First-principles data

orthorhombic Ti₅W in Amm2
functional: HSE06 hybrid DFT
computed bandgap energy: 0.00 eV

trigonal BaSrIn₂Sb₂ in P3̄m1, on the lattice of BaSrAg2Sb2
functional: SCAN
DOS near EF (about ±0.2 eV): 0.257 states/eV per atom

tetragonal Cs₂NaSbO₄ in I4̄
functional: HSE06 hybrid DFT
average volume per atom: 22.1 Å³ per atom

monoclinic In₃S₄ in C2/m
functional: HSE12s
DOS near EF (about ±0.2 eV): 0.138 states/eV per atom
total energy with respect to the Fd3̄m structure: 7.83 meV/atom

rhombohedral Mg₄Be₃S₆Se in R3m
functional: DFT (PBEsol)
computed bandgap energy: 2.09 eV

tetragonal Ti₂Rh₈Zn₃InGa₂ in I4/mmm
functional: r2SCAN meta-GGA
DOS near EF (about ±0.4 eV): 0.238 states/eV per atom

rhombohedral Cr₂Hf₂C₃ in R3m, +1% biaxial strain in the (10-10) plane
functional: r2SCAN meta-GGA
average volume per atom: 11.6 Å³ per atom

rhombohedral ScIn₃S₆ in R3̄, +0.5% biaxial strain in the (10-10) plane
functional: HSE06 hybrid DFT
computed bandgap energy: 2.08 eV

trigonal NaAg₂TlSe₂ in P3̄m1
functional: HSE06 hybrid DFT
computed bandgap energy: 0.70 eV

L10 titanium aluminide
functional: PBEsol+DMFT
max. long-lived d moment (PM state): 0.308 μB
maximum equal-time d-shell moment: 1.660 μB
quasiparticle mass renormalisation: 1.301

orthorhombic silicon diselenide (SiSe₂) in Ibam, at 2 GPa
functional: HSE06+D3
average volume per atom: 25.7 Å³ per atom
measured: SiSe2 (Ibam) at ambient pressure: volume = 28.25 Å³/atom (diffraction)

rhombohedral NaSbTe₂ in R3m
functional: HSE06 hybrid DFT
computed bandgap energy: 0.88 eV
measured: NaSbTe2 (alloy, Fm-3m): band gap = 0.47 eV

rhombohedral Mg₂ScNi₉ in R3̄m
functional: GAM
computed bandgap energy: 0.00 eV

tetragonal ScRhPtSn in I4̄m2
functional: r2SCAN meta-GGA
remark: doubtful: the average over energy may be far from the value at the Fermi level itself, and can even change the other way
DOS near EF (about ±0.2 eV): 0.351 states/eV per atom

cubic NaSrCoH₆ in F4̄3m
functional: HSE06 hybrid DFT
a-axis lattice constant: 7.236 angstrom
density ρ: 3.079 g/cm³
average nearest-neighbor distance ⟨dNN⟩: 1.770 angstrom

Ti2SnS4Te2 in Cm
functional: HSE06 hybrid DFT
DOS near EF (about ±0.2 eV): 0.179 states/eV per atom

tetragonal Ta₂TiWCo₈ in P4̄m2, at 4 GPa
functional: EAM (force field)
average volume per atom: 12.7 Å³ per atom

C8H2I4O4 in C2/m, at 4.5 GPa
functional: HSE06+D3
electron effective mass m*: 0.97 mₑ

triclinic InAl₄AsPSb₃ in P1, P1 order with 80% unlike pairs
functional: PET-OMAD-S+D3(BJ) (machine-learned potential)
average volume per atom: 25.8 Å³ per atom

Cs2Na2HfS4 in C222
functional: HSE06 hybrid DFT
average volume per atom: 34.9 Å³ per atom

orthorhombic InAl₃P₃Sb in Pmm2, +1% uniaxial strain along [001]
functional: r2SCAN meta-GGA
distance from Al to its farthest first-shell neighbor: 2.616 angstrom
mean lateral strain ε_lat: -0.322 %

hexagonal SnGe in P6₃/mmc
functional: AM05
DOS near EF (about ±0.2 eV): 0.541 states/eV per atom
mean Fermi velocity ⟨vF⟩: 9.661 10⁵ m/s

monoclinic RuMo₃ in P2₁/m
functional: r2SCAN meta-GGA
DOS near EF (about ±0.2 eV): 0.839 states/eV per atom

trigonal Be₃Zn₃S₄Te₂ in P3m1
functional: DFT (PBEsol)
θD from the mean sound velocity: 371.5 K

trigonal Pt₄Cu₃AgAs₈ in P3̄m1
functional: MACE-MPA-0 (machine-learned potential)
average volume per atom: 18.2 Å³ per atom

monoclinic C₃H₉Br₂IS in C2/c, at 2 GPa
functional: PET-MAD-S 1.6 (machine-learned potential)
average volume per atom: 13.2 Å³ per atom
measured: C3H9Br2IS (C2/c) at ambient pressure: volume = 15.46 Å³/atom (293 K, diffraction)

monoclinic Cd₃HgSe₄ in Pm, -3.6% biaxial strain in the (100) plane
functional: r2SCAN meta-GGA
strain energy Es: 20.72 meV/atom
average in-plane stress (tensile positive): -3.088 GPa

Mg2HgZnS4 in Cm
functional: GLLB-SC
hole effective mass mh* harmonically averaged over directions: 0.495 mₑ

monoclinic Sr₂CuP₂O₈ in C2/m
functional: optB88-vdW
remark: doubtful
ΔHf: -2.61 eV per atom

YPd2Bi in P4/mmm, P4/mmm order with 67% unlike pairs
functional: SevenNet-0 (machine-learned potential)
average volume per atom: 20.8 Å³ per atom

TaPd3Rh5 in Imm2
functional: r2SCAN meta-GGA
average volume per atom: 14.4 Å³ per atom

tetragonal Sr₂CuPd₃P₄ in P4̄m2, -1.5% biaxial strain in the (001) plane
functional: r2SCAN meta-GGA
out-of-plane strain normal to (001): 1.504 %